Calculated properties

Within r2SCAN, NaLi2MoO4 (space group I-4) is found to have a magnetic moment of 0.12 μ_B/atom. Within B3LYP, Ge2SeTe (space group Cm) is found to have a strong optical absorption onset E_onset at 10 μm⁻¹ of 1.974 eV, a reflectance at 589 nm of 42.84 %, a n(589 nm) of 4.698, a k at 589 nm of 0.639, a n(193 nm) of 1.471 and a k at 193 nm of 2.800. Zr3SnSe6Te2 (space group P1) (1 GPa) was studied in rev-vdW-DF2, where its volume per atom equals 26.9 Å³ per atom. Sr2HfTiSe6 (space group P4mm) was studied in PBEsol, where its volume per atom equals 26.2 Å³ per atom. Within PBEsol, B5AlN4P2 (space group R3) is found to have a median photon energy of the optical transitions of 6.718 eV. Within r2SCAN, Cu2Sn2P3Sb (space group C2) is found to have a calculated density of 5.261 g/cm^3, a nearest-neighbor distance averaged over all atoms of 2.367 Å, an a of 12.64 Å, a lattice parameter b of 5.660 Å, a c-axis length of 5.624 Å and an interaxial angle β in the conventional cell of 114.7 deg. Ta4VW (space group C2/m) (strained +1.5% in shear between [010] and [001]) was studied in r2SCAN, where its N(E) within ~0.2 eV of EF equals 1.187 states/eV per atom, its strain energy equals 0.990 meV atom⁻¹ and its shear stress equals 1.051 GPa. AgPS3 (space group Immm) was studied in PBEsol (remark: doubtful: it relaxed to a cell whose proportions differ from the given one's by over 8%), where its calculated smallest valence-to-conduction band gap at the same k-point equals 0.920 eV. TiFeO3 (space group R3c) was studied in LDA, where its heat of formation equals -2.52 eV atom⁻¹. When TiFeO3 (R-3) is measured, the formation enthalpy is -1246.4 kJ/mol, or -2.5836 eV/atom (298 K). IrGe4 (space group P3121) was studied in vdW-DF-cx, where its N(E) within ~0.4 eV of EF equals 0.232 states/eV per atom. Within PBEsol, Nb6AlGaC2 (space group Amm2) (biaxially strained by +3% in the (010) plane) is found to have a strain energy of 20.94 meV atom⁻¹ and an average in-plane normal stress (+ tensile, − compressive) of 7.054 GPa. MgHg4SeTe4 (space group R3m) was studied in PBE0-1/3, where its calculated smallest valence-to-conduction band gap at the same k-point equals 1.031 eV. Within DD-r2SCANH, HgBe7S5Se3 (space group P3m1) is found to have a calculated band gap of 2.44 eV. Ga2AlSb2P (space group Imm2) was studied in HSE06, where its calculated band gap equals 1.26 eV. MoMnNi2 (space group I4/mmm) was studied in MACE-MPA-0 (machine-learned potential), where its frequency of the lowest Γ-point optical mode (negative values denote imaginary frequencies) equals 142.8 cm-1. Mg2AgAlS4 (space group Aem2) was studied in PBEsol, where its volume per atom equals 21.7 Å³ per atom. Within HSE06, CsCrSe2 (space group R-3m) is found to have a maximum site-projected spin moment of 3.190 μ_B. Within r2SCAN, YbI2 (space group Pnma) (keeping the EuI2 lattice) is found to have a conduction-band effective mass of 0.52 mₑ. Within PBEsol, CsUF6 (space group R-3) is found to have a heat of formation of -3.43 eV atom⁻¹. In the lab, CsUF6 (R-3) shows a formation enthalpy of -2739 kJ/mol (298.15 K, solution calorimetry). Within optPBE-vdW, Y2Fe2In (space group Cmmm) (+1.6% biaxial strain in the (010) plane) is found to have a N(E) within ~0.2 eV of EF of 0.969 states/eV per atom, a strain energy of 4.338 meV atom⁻¹ and an average in-plane normal stress (+ tensile, − compressive) of 2.106 GPa. SrBiSeS (space group R3m) was studied in PET-OMat-S (machine-learned potential), where its frequency of the lowest Γ-point optical mode (negative values denote imaginary frequencies) equals 60.91 cm-1. MgCu5S5Se (space group P3m1) (biaxially strained by -0.75% in the (0001) plane) was studied in MS-PBEl, where its volume per atom equals 18.7 Å³ per atom. Within r2SCAN, TaWCSi (space group R3m) is found to have a volume per atom of 13.5 Å³ per atom. Fe6Pt3PdNi2 (space group P4/mmm) was studied in HSE12s, where its magnetic moment equals 1.94 μ_B/atom. Within PBEsol, Zr2IrRu3 (space group R-3m) is found to have a N(E) within ~0.2 eV of EF of 1.116 states/eV per atom. GaAl3BN5 (space group R3m) was studied in LDA, where its conduction-band effective mass equals 0.40 mₑ. Cd5Se4Te (space group R3m) (+0.5% biaxial strain in the (11-20) plane) was studied in r2SCAN, where its volume per atom equals 30.3 Å³ per atom. Within vdW-DF-C09, Mg2In2Se3Te2 (space group P-3m1) is found to have a calculated band gap of 1.29 eV. TiNiAl6 (space group C2) was studied in r2SCAN+rVV10, where its N(E) within ~0.4 eV of EF equals 0.385 states/eV per atom. Within PBEsol, TiNbCo5Pt (space group Pmm2) is found to have a VRH shear modulus G of 144.7 GPa, an isotropic Young's modulus in the Voigt–Reuss–Hill (VRH) scheme of 365.5 GPa, a Poisson's ratio (Voigt–Reuss–Hill average) of 0.263, a polycrystalline longitudinal sound velocity of 6.398 km/s, a transverse acoustic velocity vT in polycrystalline form of 3.628 km/s and a Debye temperature from elastic constants of 526.0 K. Cs2RbIrO6 (space group Fm-3m) was studied in PBEsol, where its calculated density equals 5.604 g/cm^3, its nearest-neighbor distance averaged over all atoms equals 2.218 Å, its a equals 9.118 Å and its mean distance d_avg of the 6 nearest atoms from the Rb site equals 2.706 Å. Within PET-OMat-S (machine-learned potential), PbCdSnTe3 (space group Imm2) is found to have a volume per atom of 32.5 Å³ per atom.